Computed values

Within r2SCAN+rVV10, Bi5SbS6 (space group P3m1) is found to have a theoretical bandgap energy of 0.0 eV.
Measurements on unstrained PdTe2 (C6, P-3m1) find a band gap of 0 eV (a metal, no gap). Within DFT (PBEsol), PdTe2 (space group P-3m1) (+1.6% biaxial strain in the (0001) plane) is found to have a theoretical bandgap energy of 0.0 eV.
Within DFT (PBE), GeSi$_2$O$_6$ (space group C2, No. 5) is found to have a theoretical bandgap energy of 4.6 eV.
KSrHfBiO6 (space group F-43m) was studied in DFT (PBE), where its theoretical bandgap energy equals 1.3 eV.
Within DFT (PBEsol), AlCu$_2$InO$_4$ (space group P$\bar{3}$m1, No. 164) (in the ScCu$_2$InO$_4$ lattice) is found to have a theoretical bandgap energy of 0.3 eV.
A free-standing 2D crystal of GeO was studied in HSEsol, where its theoretical bandgap energy equals 3.2 eV.
Experimentally, TiO2 (C2/m) has a band gap of 3.0 eV (TiO2 (B), n-type). Within DFT (PBE), TiO$_2$(B) is found to have a theoretical bandgap energy of 2.7 eV.
Within PBE0, HgZnSiSe$_2$S$_2$ (space group P$\bar{4}$, No. 81) (+3% (110) biaxial strain, out-of-plane dimension fixed) is found to have a theoretical bandgap energy of 2.6 eV.
In the lab, AlN (P63mc) shows a band gap of 6.28 eV (wurtzite, 300 K). Within PBE+D4, wurtzite AlN is found to have a theoretical bandgap energy of 4.3 eV.
A sheet of HfTe2 was studied in MS2, where its theoretical bandgap energy equals 0.0 eV.
When Al4C3 (R-3m) is measured, the band gap is 2.3 eV (single crystal, optical absorption). rhombohedral Al$_4$C$_3$ (space group R$\bar{3}$m, No. 166) was studied in DFT (PBE), where its theoretical bandgap energy equals 1.3 eV.
Within DFT (r2SCAN), GeSiO4 (space group P-421m) (at 2.5 GPa) is found to have a theoretical bandgap energy of 4.0 eV.
Within PBE+D3(BJ), InGa$_3$Te$_2$Se$_2$ (space group P3m1, No. 156) (-1.5% biaxial strain parallel to (0001)) (remark: doubtful: the gap is so narrow that the bands may be crossed or inverted) is found to have a theoretical bandgap energy of 0.0 eV.
Au$_4$Zn (space group R$\bar{3}$m, No. 166) was studied in PBE+D3(BJ), where its theoretical bandgap energy equals 0.0 eV.
Re1 S2 Se6 W3 (space group Pm) (+1.5% biaxial strain in the (001) plane, other dimensions held) was studied in DFT-LDA, where its theoretical bandgap energy equals 0.0 eV.
As measured, SiO2 (P3221) has a band gap of 9.0 eV (quartz, approximate). alpha-quartz SiO$_2$ was studied in PBE+D3, where its theoretical bandgap energy equals 5.8 eV.
Within PBE0@PBE, CdMg3O4 (space group P-4m2) is found to have a theoretical bandgap energy of 3.9 eV.
Within GW (G0W0 from PBE), Al$_4$P$_2$AsSb (space group Cm, No. 8) is found to have a theoretical bandgap energy of 1.5 eV.
Within GW (G0W0 from PBE), SnPbSSe (space group R3m, No. 160) (remark: doubtful: the step to a band edge, which was taken from another method's bands, may not hold here) is found to have a theoretical bandgap energy of 0.0 eV.
MoReTe4 (space group P-6m2) (at 0.5 GPa) was studied in DFT-LDA, where its theoretical bandgap energy equals 0.0 eV.
Nb$_3$VC$_2$ (space group P3m1, No. 156) (under +2.4% shear between [0001] and [11$\bar{2}$0]) was studied in PW91, where its theoretical bandgap energy equals 0.0 eV.
Within hybrid DFT (HSE06), TiSiO$_4$ (space group Cmmm, No. 65) (+0.8% biaxial strain parallel to (010)) is found to have a theoretical bandgap energy of 2.6 eV.
Y$_2$CdSe$_4$ (space group Fd$\bar{3}$m, No. 227) (at a pressure of 2 GPa) was studied in PBEsol0, where its theoretical bandgap energy equals 2.0 eV.
Within hybrid DFT (HSE06), ThCN (space group C2/m, No. 12) (+1% biaxial strain parallel to (100)) is found to have a theoretical bandgap energy of 2.8 eV.